Computed values

3R-MoSSe (R3m) / GFN1-xTB (tight binding) (remark: doubtful: it relaxed to a cell whose proportions differ from the given one's by over 8%) / calculated band gap 1.04 eV [experimental value: MoSSe (P3m1): optical gap 1.68 eV (film, 1 layer, photoluminescence)]
ordered Mg0.25Zn0.75Se (Pmm2) / HSE06@PBE / calculated band gap 2.39 eV
Rb5LiS6 (Amm2) / HSE06@PBE / calculated band gap 2.47 eV
HfZrSn2S8 (C2/m), [010] axis strained uniaxially by +1% / HSE06@PBE (remark: doubtful: the step to a band edge, which was taken from another method's bands, may not hold here) / calculated band gap 1.12 eV
SnZrGe2Se8 (Pmm2) / PBE+D3(BJ) / calculated band gap 0.00 eV
PbTiO3 (R32), fixed PbSnO3 cell / GW (G₀W₀@PBEsol) / calculated band gap 1.47 eV
Ag3PbP7 (P21/m) / SCAN / calculated band gap 0.76 eV
Mn2SeSO8 (Amm2), FM state / DFT (PBEsol) / calculated band gap 0.35 eV
MoSi2C3 (P3m1), +1.5% biaxial (0001) strain at constant perpendicular cell length / WC / calculated band gap 0.00 eV
Y2S3, 2D slab, fixed Y2Se3 cell / HSE06@PBE / calculated band gap 3.67 eV
InGa2N3 (P3m1) / DFT (PBEsol) / calculated band gap 0.43 eV
wurtzite ZnS (P63mc) / DFT (r2SCAN) / calculated band gap 2.82 eV [experimental value: band gap 3.91 eV (2H, 2 K, gap at Gamma)]